{"formula": "Au6 La2 Zn1", "sg": "No. 164", "xc": "HISS", "wavenumber of the lowest-lying optical phonon at the Brillouin zone centre (negative if imaginary) [cm^-1]": 45.95}
{"formula": "Fe1 Hf2 N1", "sg": "No. 166", "xc": "PBEsol+SOC", "net magnetization [Bohr magnetons per atom]": 0.24}
{"formula": "Nb5 Ru1", "sg": "No. 123", "xc": "SevenNet-0 (machine-learned potential)", "volume per atom [Å³/atom]": 17.5}
{"formula": "In1 Sb2 Sn1", "sg": "No. 123", "case": "(001) in-plane biaxial strain of -3%, no out-of-plane cell relaxation", "xc": "HSE", "remark": "doubtful", "strain-induced change in total energy [meV per atom]": 29.47}
{"formula": "Ga2 S1 Se1", "sg": "No. 164", "xc": "HSE06@PBE", "calculated lowest direct bandgap [eV]": 2.150}
{"formula": "WCr2PtN", "sg": "P4/mmm", "xc": "r2SCAN+SOC", "calculated band gap Eg [eV]": 0.00}
{"formula": "Mg1 Pb2 Se4 Zn1", "sg": "No. 82", "xc": "HSE", "electron effective mass [mₑ]": 0.45}
{"formula": "Sc2Fe9Ga", "sg": "P4/mmm", "xc": "GGA-PBEsol", "formation energy from the elements [eV/atom]": 0.02}
{"formula": "lead sulfide", "sg": "No. 160", "xc": "PET-OMat-S (machine-learned potential)", "volume per atom [Å³/atom]": 33.0, "experimental value": "PbS (Fm-3m): volume = 26.06 Å³/atom (250 K, diffraction)"}
{"formula": "Mo1 Pd1 S4", "sg": "No. 14", "case": "constrained to the MoPdSe4 lattice", "xc": "r²SCAN", "calculated band gap Eg [eV]": 0.00}
{"formula": "In1 Mg2 Mo1 O6", "sg": "No. 146", "case": "+2% (0001) biaxial strain", "xc": "GGA-PBEsol", "net magnetization [Bohr magnetons per atom]": 0.10}
{"formula": "Al8 As4 P1 Sb3", "sg": "No. 160", "case": "constrained to the Ga8PAs4Sb3 lattice", "xc": "r²SCAN", "mean nearest-neighbour (NN) spacing [Å]": 2.480, "average distance from the Al site to its 4 nearest neighbors [Å]": 2.524}
{"formula": "Mo4 Nb3 Ru1", "sg": "No. 123", "xc": "r²SCAN", "density [g/cm^3]": 9.767, "mean nearest-neighbour (NN) spacing [Å]": 2.752, "cell parameter a [Å]": 3.190, "unit-cell parameter c [Å]": 12.76, "average distance from the Ru site to its 8 nearest neighbors [Å]": 2.727}
{"formula": "Ba1 La1 Ni1 O6 Sb1", "sg": "No. 8", "xc": "r²SCAN", "net magnetization [Bohr magnetons per atom]": 0.20}
{"formula": "Al1 As4 Ga4 P1", "sg": "No. 160", "xc": "PBE0", "calculated lowest direct bandgap [eV]": 2.365}
{"formula": "As1 In2 P1", "sg": "No. 6", "case": "+0.5% (100) biaxial strain", "xc": "HSE", "calculated band gap Eg [eV]": 0.84}
{"formula": "TiMoAuAl5", "sg": "Pmm2", "xc": "r²SCAN", "Debye temperature from elastic constants [K]": 469.8}
{"formula": "Hf4CN2", "sg": "P1", "case": "P1 order with 75% unlike pairs", "xc": "MACE-MPA-0 (machine-learned potential)", "formation energy from the elements [eV/atom]": -1.35}
{"formula": "Hf4CrC2Te", "sg": "P-6m2", "case": "on the lattice of Hf4AlC2Te", "xc": "rMS-RPBEl", "D(E) averaged from about 0.2 eV below to about 0.2 eV above EF [states/eV per atom]": 0.421, "spin polarization ratio near the Fermi energy [%]": -0.23, "maximum spin magnetic moment on a single atom [μ_B]": 3.385}
{"formula": "Ca2P2O7", "sg": "C2/m", "xc": "GGA-PBEsol", "low-frequency dielectric constant": 7.8, "experimental value": "Ca2P2O7 (α, P21/c): static permittivity = 7.8 (ceramic, microwave frequency)"}
{"formula": "SrNbF6", "sg": "Fm-3m", "xc": "WC", "D(E) averaged from about 0.2 eV below to about 0.2 eV above EF [states/eV per atom]": 1.788}
{"formula": "Co2 Cu1 Pt1", "sg": "No. 47", "xc": "r²SCAN", "calculated band gap Eg [eV]": 0.00}
{"formula": "Nb4MoIr3", "sg": "I4/mmm", "xc": "MVS", "D(E) averaged from about 0.2 eV below to about 0.2 eV above EF [states/eV per atom]": 1.015}
{"formula": "MgMnRu2", "sg": "R-3m", "case": "+1.5% biaxial strain in the (0001) plane", "xc": "HSE", "calculated band gap Eg [eV]": 0.00}
{"formula": "Heusler Co2FeGe", "xc": "GGA-PBEsol", "D(E) averaged from about 0.2 eV below to about 0.2 eV above EF [states/eV per atom]": 1.237, "average electron speed at the Fermi level [10⁵ m/s]": 2.033, "spin polarization ratio near the Fermi energy [%]": -69.36, "Voigt–Reuss–Hill shear modulus [GPa]": 70.95, "VRH Young's modulus [GPa]": 191.3, "stiffness matrix element C11 [GPa]": 250.5}
{"formula": "Al3 In2 N5", "sg": "No. 12", "case": "+2% (001) biaxial strain", "xc": "r²SCAN", "volume per atom [Å³/atom]": 10.4}
{"formula": "Ga3AlNSb3", "sg": "Pmm2", "xc": "PET-OMat-S (machine-learned potential)", "remark": "without LO-TO splitting", "maximum zone-center phonon frequency (no LO-TO splitting) [cm^-1]": 362}
{"formula": "Pb3Sb2O8", "sg": "C2/m", "case": "+3% biaxial strain in the (001) plane", "xc": "GLLB-SC", "electron effective mass [mₑ]": 0.45}
{"formula": "Hg2CuTi-type Ti2FeGa", "case": "+1.2% uniaxial deformation along [111]", "xc": "GGA-PBEsol", "volume per atom [Å³/atom]": 13.5}
{"formula": "XeC2O4F2", "sg": "C2/m", "case": "at 0.5 GPa", "xc": "HSE06+D3(BJ)", "calculated band gap Eg [eV]": 5.44}
{"formula": "Ga1 Ru2 Sc3", "sg": "No. 123", "case": "+1% (001) biaxial strain", "xc": "r2SCAN+D3(BJ)-ATM", "volume per atom [Å³/atom]": 17.1}
{"formula": "Mn1 Pt7 Si2", "sg": "No. 139", "case": "-2% uniaxial deformation along [001]", "xc": "PET-OMat-S (machine-learned potential)", "volume per atom [Å³/atom]": 15.5}